Simulation summary

r²SCAN gives ReTi2B2 in P4/mbm, #127 a lattice constant a of 5.932 Å and a lattice constant c of 3.173 Å. In experiments on it, a = 5.898, c = 3.189 Å (diffraction).
r2SCAN+SOC gives a neutral hydrogen-site vacancy (V(H)) in Cu2ThH2 in P6/mmm, #191 (30-atom cell) a density of states within about 0.4 eV of the Fermi level of 0.455 states/eV per atom.
PBEsol gives a neutral tantalum self-interstitial (Ta(i)) in NbTaP2 in Cm, #8 (36-atom cell, from the pure elements) a formation energy of 6.01 eV.
PBEsol predicts that the (11-20) surface of TaWN2 in P-6m2 (5.8 Å film) has a work function of 4.53 eV.